LiNbO2 in P63/mmc by DFT (r2SCAN) (remark: without LO-TO splitting) → highest zone-center phonon 715 cm⁻¹
SnGeSi in No. 156, +2% biaxial strain in the (0001) plane, other dimensions held by DFT-PBEsol (remark: without LO-TO splitting) → highest zone-center phonon 433 cm⁻¹
scandium sesquioxide in No. 194 by MACE-MPA-0 (machine-learned potential) (remark: without LO-TO splitting) → highest zone-center phonon 622 cm⁻¹; vs experimental value: Sc2O3 (Ia-3): highest zone-centre phonon = 669 cm⁻¹ (powder, Raman)
InBNP in No. 156 by DFT (r2SCAN) (remark: without LO-TO splitting) → highest zone-center phonon 916 cm⁻¹
Mg5VO6 in C2/m by DFT-PBEsol (remark: without LO-TO splitting) → highest zone-center phonon 559 cm⁻¹
AlAgCd$_2$Te$_4$ in No. 121 by PET-OMAD-S (machine-learned potential) (remark: without LO-TO splitting) → highest zone-center phonon 299 cm⁻¹
antifluorite dilithium oxide, +1.5% uniaxial strain along [001] by DFT-PBEsol (remark: without LO-TO splitting) → highest zone-center phonon 536 cm⁻¹; vs experimental value: unstrained Li2O (antifluorite, Fm-3m): highest zone-centre phonon = 520 cm⁻¹ (powder, Raman spectroscopy)
ordered Cd$_{0.5}$Hg$_{0.25}$Zn$_{0.25}$Te in No. 25 by DFT (LDA) (remark: without LO-TO splitting) → highest zone-center phonon 181 cm⁻¹
ordered CdS$_{0.4}$Se$_{0.4}$Te$_{0.2}$ in No. 119 by Stillinger-Weber (force field) (remark: without LO-TO splitting) → highest zone-center phonon 372 cm⁻¹
FeNb$_2$ in No. 140 by hybrid DFT (HSE06) (remark: without LO-TO splitting) → highest zone-center phonon 334 cm⁻¹
CdSbBr in No. 11, on the lattice of CdSbI by optB88-vdW (remark: doubtful: differences from other cells or methods may come from unequal k-meshes, smearings or other settings; without LO-TO splitting) → highest zone-center phonon 171 cm⁻¹
Cd4Zn3S6Se in R3m, at 2 GPa by Stillinger-Weber (force field) (remark: without LO-TO splitting) → highest zone-center phonon 460 cm⁻¹
ZrIrSb in F-43m by PET-OMAD-S (machine-learned potential) (remark: without LO-TO splitting) → highest zone-center phonon 197 cm⁻¹
ordered In$_2$Se$_{2.5}$S$_{0.5}$ in No. 8, +2.4% uniaxial strain along [010], other dimensions held by PET-OMat-S+D3(BJ) (machine-learned potential) (remark: without LO-TO splitting) → highest zone-center phonon 276 cm⁻¹
VLiTe$_2$ in No. 194, -1% biaxial strain in the (0001) plane by PET-OMAD-S (machine-learned potential) (remark: without LO-TO splitting) → highest zone-center phonon 318 cm⁻¹
ordered SnS$_{1.5}$Se$_{0.5}$ in No. 2, +0.8% biaxial strain in the (100) plane by CHGNet 0.3.0+D3(BJ) (machine-learned potential) (remark: without LO-TO splitting) → highest zone-center phonon 279 cm⁻¹
Cu$_2$LaMg in No. 225, +3.6% biaxial strain in the (111) plane by optB88-vdW (remark: doubtful: the result may have an error that comes from the set-up or the analysis; without LO-TO splitting) → highest zone-center phonon 260 cm⁻¹
Ca$_3$PI$_3$ in No. 25 by DFT-PBEsol (remark: without LO-TO splitting) → highest zone-center phonon 290 cm⁻¹
Al$_3$CoTa$_2$ in No. 166, +0.5% uniaxial strain along [11-20] by DFT (r2SCAN) (remark: without LO-TO splitting) → highest zone-center phonon 553 cm⁻¹
SnNbS$_2$Se$_2$ in No. 187, at 0.5 GPa by DFT (LDA) (remark: without LO-TO splitting) → highest zone-center phonon 367 cm⁻¹
HgCs$_2$GeSe$_4$ in No. 121 by DFT (r2SCAN) (remark: without LO-TO splitting) → highest zone-center phonon 266 cm⁻¹
Sn$_2$CaS$_3$ in No. 164 by DFT-PBEsol (remark: without LO-TO splitting) → highest zone-center phonon 255 cm⁻¹
LaHCl$_2$ in No. 160 by r2SCAN+D3(BJ) (remark: without LO-TO splitting) → highest zone-center phonon 1090 cm⁻¹
ordered GaP$_{0.25}$As$_{0.25}$Sb$_{0.5}$ in No. 25 by DFT (LDA) (remark: without LO-TO splitting) → highest zone-center phonon 334 cm⁻¹